compound & symmetry & system & method & result & lab value \\
\hline
chromium(III) oxychloride & - & nanosheet, +0.8% equibiaxial in-plane strain & LDA (VWN) & highest spin moment of any atom 2.603 Bohr magnetons & - \\
VNbO4 & I-4m2 & spins alternating (001) planes & PBEsol & highest spin moment of any atom 1.636 Bohr magnetons; energy relative to the ferromagnetically initialized configuration 11.01 meV per V atom & - \\
SnReS3Se & P3m1 & at 0.5 GPa & HSEsol & highest spin moment of any atom 2.020 Bohr magnetons & - \\
orthorhombic Sr$_4$Fe$_6$MoO$_{16}$ & Fmm2, no. 42 & - & r²SCAN & highest spin moment of any atom 3.960 Bohr magnetons & - \\
VSnS4 & P-3m1 & - & PBE & highest spin moment of any atom 1.107 Bohr magnetons & - \\
LiMn4O8 & R-3m & +2% uniaxial strain along [0001] & LDA & highest spin moment of any atom 2.529 Bohr magnetons & - \\
cubic strontium nickel tungstate & Fm$\bar{3}$m, no. 225 & - & PBEsol & highest spin moment of any atom 1.607 Bohr magnetons & Sr2NiWO6 (tetragonal B-site ordered double perovskite, I4/m): ordered moment 1.9 μB (for Ni, 1.5 K, neutron powder diffraction) \\
tetragonal manganese(II) fluoride & P4$_2$/mnm, no. 136 & fixed NiF$_2$ cell & r²SCAN & highest spin moment of any atom 4.079 Bohr magnetons & unstrained MnF2 (rutile, P42/mnm): ordered moment 5 μB (for Mn) \\